crystal & space group & system & method & volume [Å³/atom] & observed \\
\hline
1:2 ordered perovskite Ba$_3$CaO$_9$Ta$_2$ & - & - & r2SCAN & 15 & - \\
AgScSe$_3$Zn & No. 8 & - & OFR2 & 25 & - \\
La$_2$SrZn$_3$ & No. 123 & - & PBEsol & 26 & - \\
AgInSe$_2$ & No. 166 & -1.5% axial strain in the [1$\bar{1}$00] direction & PBEsol & 22 & unstrained AgInSe2 (I-42d): volume = 27.27 Å³/atom (diffraction) \\
Al$_4$As$_2$NP & No. 6 & - & PBEsol & 18 & - \\
AgCsPo & No. 129 & (001) plane strained biaxially by +2% & HSE06 & 40 & - \\
Ti2AlC MAX phase & P63/mmc & - & rev-vdW-DF2 & 14 & - \\
B$_2$HfRu$_2$ & No. 139 & external pressure of 12 GPa & LDA & 11 & - \\
CuNiP$_2$Y & No. 119 & - & optB88-vdW & 15 & - \\
La$_2$Sc & No. 63 & - & r2SCAN & 33 & - \\
N$_2$Ta$_3$ & No. 167 & - & r2SCAN & 12 & - \\
Ta4AuC2S & P-6m2 & - & r2SCAN & 14 & - \\
PdPtRhSc & No. 47 & - & HSE06 & 15 & - \\
ordered Sr$_3$Sn$_{0.5}$Ge$_{0.5}$O & No. 225 & - & PBEsol & 26 & - \\
MoTa$_4$ & No. 166 & +0.75% axial strain in the [11$\bar{2}$0] direction & HISS & 18 & - \\
Ru5Ni & P-6m2 & at 5 GPa & r2SCAN+rVV10 & 13 & - \\
ordered Ga$_{0.5}$Al$_{0.5}$N & No. 8 & - & PBEsol & 11 & - \\
orthorhombic SiS2 & Ibam & - & rev-vdW-DF2 & 24 & volume = 24.65 Å³/atom (diffraction) \\
Sc2AuIn & P4/mmm & at 0.5 GPa & SCAN & 20 & - \\
WNi4 & I4/m & -2.4% uniaxial strain along [110] & MEAM (force field) & 12 & unstrained WNi4 (I4/m): volume = 11.67 Å³/atom (diffraction) \\
L12 TiIr3 & Pm-3m & at 20 GPa & LDA & 13 & TiIr3 (Pm-3m) at ambient pressure: volume = 14.36 Å³/atom (diffraction) \\
As$_2$Cs$_2$Ga$_2$O & No. 12 & - & r2SCAN & 27 & - \\
CSiW$_2$ & No. 25 & - & rMS-RPBEl & 13 & - \\
O$_8$Sc$_3$Y & No. 8 & (010) plane strained biaxially by +1.6% & PBEsol & 11 & - \\